| formula | symmetry | system | theory | volume per atom [Å3/atom] | expt. |
|---|---|---|---|---|---|
| triclinic C₉H₉NO₂ | P1̄ | +1.2% (001) biaxial strain | HSE06+D3 | 9.1 | unstrained C9H9NO2 (P-1): volume = 9.20 Å³/atom (150 K, diffraction) |
| Rh2ZnPdBi8 | Pmmm | - | PET-OMAD-S (machine-learned potential) | 25.5 | - |
| monoclinic C₂₂Br₁₄ | C2/m | - | rVV10 | 19.7 | - |
| triclinic Co₂Cu₂In₂BiSb | P1 | P1 chemical order, 50% hetero-pairs | SevenNet-l3i5 (machine-learned potential) | 17.8 | - |
| tetragonal YAu₂Sn₂ | P4/nmm | - | r2SCAN | 23.5 | - |
| rhombohedral Co₄CuAl₅ | R3̄m | +2% (0001) biaxial strain | r2SCAN | 11.9 | - |
| tetragonal Hf₂Cu₂GaSiAs₂ | P4̄m2 | - | HISS | 16.0 | - |
| B8 BeSe | - | pressurized to 4 GPa | r2SCAN | 14.3 | - |
| tetragonal Ti₂MoNi | P4/mmm | - | PBEsol | 14.2 | - |
| tetragonal GeSiC | I4₁md | - | r2SCAN | 14.1 | - |
| tetragonal CdGa₂SiAs₄ | I4̄2m | - | r2SCAN-L | 23.6 | - |
| orthorhombic Hf₃WCo₂Ge₃ | Amm2 | - | SevenNet-l3i5 (machine-learned potential) | 15.9 | - |
| FeMoS4Cl | P4/nmm | - | vdW-DF2 | 27.0 | - |
| rhombohedral MgAlInHfO₆ | R3 | - | MACE-MPA-0 (machine-learned potential) | 11.3 | - |
| tetragonal HfTe | P4/nmm | +2.4% (001) biaxial strain | LDA | 23.1 | - |
| rhombohedral ordered Hg₀.₈Zn₀.₂Se₀.₂Te₀.₈ | R3m | under uniaxial strain of -1% in the [0001] direction | Stillinger-Weber (force field) | 31.3 | - |
| fergusonite LuNbO₄ | C2/c | under uniaxial strain of -1% in the [010] direction | MACE-MPA-0+D3(BJ) (machine-learned potential) | 11.8 | - |
| V4CdO10 | C2/m | - | PBE+U | 13.0 | - |
| YNiSb | F-43m | +1.6% biaxial strain in the (001) plane | PET-MAD-S 1.6 (machine-learned potential) | 21.6 | unstrained YNiSb (F-43m): volume = 20.96 Å³/atom (diffraction) |
| tetragonal Cr₈Ru | I4/mmm | - | r2SCAN | 11.6 | - |
| MgCd3Te4 | Amm2 | - | PBEsol | 34.1 | - |
| monoclinic ordered Mg₀.₅Zn₀.₅O | Cm | -0.8% (001) biaxial strain | rigid-ion Morse (force field) | 11.8 | - |
| tetragonal ErAlP₂O₈ | I4̄m2 | - | PBEsol | 10.5 | - |
| Nb4CoPtAl6 | P-3m1 | -1.6% biaxial strain in the (0001) plane | MACE-MPA-0 (machine-learned potential) | 15.2 | - |
| tetragonal ordered Cs₀.₅Na₁.₅S | P4̄m2 | - | HSE06 | 29.3 | - |
| hexagonal SrAgAs | P6̄m2 | - | PBEsol | 24.5 | SrAgAs (P63/mmc): volume = 24.55 Å³/atom (diffraction) |
| K4WO5 | I4 | +1% biaxial strain in the (110) plane | Hartree-Fock | 19.1 | - |
| tetragonal Sc₅Co₄Pd | P4/mmm | - | MACE-MPA-0 (machine-learned potential) | 15.8 | - |
| monoclinic In₂BPAs₂ | Pm | - | r2SCAN | 22.5 | - |
| tetragonal ordered MnPt₅As₀.₅P₀.₅ | I4/mmm | AFM, alternating (101) planes | r2SCAN | 15.5 | - |
| monoclinic Mg₂SnZnO₄ | P2/m | pressurized to 16 GPa | HSE06 | 10.3 | - |
| tetragonal Sr₂NiWO₆ | - | - | r2SCAN | 12.3 | volume = 12.22 Å³/atom (diffraction) |